- BN in P6̄m2, no. 187, +1% strain applied along the [0001] axis: vdW-DF-cx (remark: without LO-TO splitting) top zone-centre optical mode 1386 cm^-1; vs measured: unstrained BN (hexagonal, AA' stacking, P63/mmc): highest zone-centre phonon = 1366 cm⁻¹ (Raman spectroscopy)
- Ti3Mo2Ge3C8 in P3m1: PET-OMAD-S (machine-learned potential) bulk modulus B0 177 GPa
- MgVO₂ (magnesium vanadium oxide) in C2/m, no. 12, +2% [100] uniaxial strain, lateral dimensions fixed: WC maximum local spin moment 1.978 μB
- intermetallic Pd₅Sn₇ in I4mm, no. 107: PET-OMat-S (machine-learned potential) V/N 21.7 A^3/atom